We ran OFR2 on SrPd₄Ag intermetallic (#216) and found that its DOS within ~0.4 eV of E_F is 0.624 states/eV per atom.
We ran r²SCAN on the neutral magnesium vacancy in magnesium nickel oxide (Mg₂NiO₃) (#164) (54 atoms per supercell) and found that its mean outward relaxation of the nearest neighbours around the defect is 0.163 angstrom and its maximum change in position of a host atom is 0.215 angstrom.
We ran HSE12s on FeCo₅Ni₁₂ intermetallic (#65) and found that its DOS within ~0.4 eV of E_F is 0.301 states/eV per atom, its electron spin polarization in an energy window around E_F is -23.00 % and its highest spin magnetic moment among all atomic sites is 3.487 μ_B.
We ran r2SCAN0 on a phosphorus-for-gallium substitution in hexagonal gallium monotelluride (P doping level: 6.25%) and found that its calculated maximum gap around the Fermi energy is 1.845 eV and its calculated ε(lowest unoccupied) − ε(highest occupied) is 1.845 eV. Experimentally, GaTe (P63/mmc) has a smallest direct gap of 1.45 eV (film, optical transmission).
We ran r²SCAN on a neutral Ni vacancy in LaNiGa (P63/mmc) (24-atom cell) and found that its DOS within ~0.4 eV of E_F is 0.977 states/eV per atom.
We ran MS2 on a tin-for-germanium substitution (site 1 of 3) in calcium iridium nickel germanide (Ca₂Ir₃NiGe₄) (#21) (1 of 12 replaced) and found that its DOS within ~0.4 eV of E_F is 0.544 states/eV per atom.
When a (110)-oriented surface of Mg₂ZnS₂Se (#36) (d_slab = 12.0 Å) is calculated with PBEsol, the EA is 3.53 eV.
When a lead-for-titanium substitution in anti-CdI2-type dititanium monoxide (1 of 18 replaced) is calculated with r²SCAN, the DOS within ~0.4 eV of E_F is 0.407 states/eV per atom.
We ran vdW-DF-cx on a (0001) film of Mg3La (about 8 Å thick, with Cd for the outermost La) and found that its workfunction is 2.87 eV.
When the neutral sulfur vacancy in ordered LaTe₀.₇₅S₀.₂₅ (#166) (32 atoms per supercell) is calculated with HISS, the DOS within ~0.4 eV of E_F is 0.506 states/eV per atom.
When a hafnium-for-titanium substitution in Ti₂WRu₆Al₃ intermetallic (#164) (1 of 6 replaced) is calculated with r²SCAN, the lattice parameter a is 4.309 angstrom, the cell parameter along the c axis is 10.54 angstrom, the average distance from the dopant site to its 14 nearest neighbors is 2.838 angstrom and the change in cell volume per atom is 0.946 %.
When Pd₂In intermetallic (#12) is calculated with PBEsol, the lowest q = 0 optical phonon frequency ν_opt (minus sign if imaginary) is 92.05 1/cm.
When a (110)-oriented surface of francium selenide (Fr₂Se) (#225) (d_slab = 11.9 Å) is calculated with GAM, the surface energy per unit area is 0.16 J/m².
We ran vdW-DF-cx on a mercury-for-copper substitution in AgCu₂PS₄ (#121) (1 of 8 replaced) (remark: doubtful: it includes the strain energy of another functional's geometry) and found that its ΔE_sub is 1.88 eV.
When niobium germanide (Nb₅Ge) (#65) is calculated with PBEsol, the lowest q = 0 optical phonon frequency ν_opt (minus sign if imaginary) is 83.93 1/cm.
When iron aluminum silicide (Fe₈Al₂Si) (#12) is calculated with PET-OMat-S (machine-learned potential), the bulk modulus K is 142 GPa.
We ran HSE06 on a vanadium-for-titanium substitution (5-fold site) in titanium phosphide (Ti₅P₃) (#193) (1 of 20 replaced) (remark: doubtful: the cell isn't fully relaxed) and found that its ΔE_sub is 0.65 eV.
When a mercury-for-thallium substitution in rubidium thallium indium iodide (RbTlIn₂I₄) (#10) (1 of 4 replaced) is calculated with LDA (remark: doubtful: it includes the strain energy of another functional's geometry), the ΔE_sub is 2.07 eV.
We ran r²SCAN on a bismuth-for-tin substitution in barium calcium tin selenide (Ba₂CaSnSe₄) (#10) (1 of 4 replaced) and found that its cell spin magnetic moment is 1 μ_B and its highest spin magnetic moment among all atomic sites is 0.352 μ_B.
We ran HSE06 on an indium-for-germanium substitution (12-fold site) in vanadium germanide (V₁₀Ge₇) (#162) (1 of 14 replaced) (remark: doubtful: this method may have relaxed the cell to another structure than the given one) and found that its DOS within ~0.4 eV of E_F is 0.450 states/eV per atom.
We ran r²SCAN on a (101̄0)-oriented surface of PrCd₂ intermetallic (#191) (d_slab = 8.8 Å) and found that its net magnetization is 1.02 μ_B/atom.
When the neutral potassium vacancy (12-fold site) in potassium iodate (#146) (40-atom supercell, referenced to the pure elements) is calculated with SevenNet-l3i5 (machine-learned potential), the ΔE_f is 3.96 eV.
When a neutral H interstitial in CrCo2Zn2 (I4/mmm) (25-atom cell) is calculated with r2SCAN+rVV10, the DOS within ~0.4 eV of E_F is 0.636 states/eV per atom.
We ran HISS on a (100)-oriented surface of Ag₂GaBS₄ (#82) (d_slab = 13.7 Å) and found that its ionization potential (IP) is 6.68 eV.
When lithium strontium silver phosphide (Li₂SrAg₂P₂) (#166) is calculated with PBEsol, the bulk modulus K is 62 GPa.
We ran SevenNet-l3i5+D3(BJ) (machine-learned potential) on a two-dimensional structure of lead manganese iodide (PbMn₂I₆) (#12) (layer number N = 1) and found that its energy of cleavage is 0.21 J/m².
We ran vdW-DF2 on Zr4C2SO (C2/m) and found that its DOS within ~0.4 eV of E_F is 0.312 states/eV per atom.
We ran r²SCAN on a (110)-oriented surface of ScZrZn₂ intermetallic (#123) (d_slab = 4.6 Å) and found that its mean nearest-neighbour distance is 2.789 angstrom, its height difference between the highest and lowest nuclei in the film is 2.908 angstrom and its shortest interatomic distance d_min is 2.778 angstrom.
We ran LDA on Pb₄Sn₄Se₂Te₅S (#12) (remark: doubtful: it includes the strain energy of another functional's geometry) and found that its ΔE_f is -0.33 eV per atom.
When a bromine-for-sulfur substitution (next to 1 Cu and 3 Ti) in copper cobalt titanium sulfide (Cu₂CoTi₃S₈) (#166) (1 of 16 replaced) is calculated with r²SCAN, the lattice parameter a is 7.032 angstrom, the cell parameter along the c axis is 17.30 angstrom, the average distance from the dopant site to its 4 nearest neighbors is 2.670 angstrom and the change in cell volume per atom is 2.293 %.
We ran LDA on a (101̄0)-oriented surface of calcium scandium selenide (CaScSe₂) (#166) (d_slab = 5.7 Å) (remark: doubtful: it includes the strain energy of another functional's geometry) and found that its surface energy per unit area is 1.23 J/m².
We ran LDA on a neutral Se vacancy (next to 1 Cu and 3 In) in CuBiIn4Se8 (R3m) (28-atom cell) and found that its calculated ε(lowest unoccupied) − ε(highest occupied) is 0.179 eV.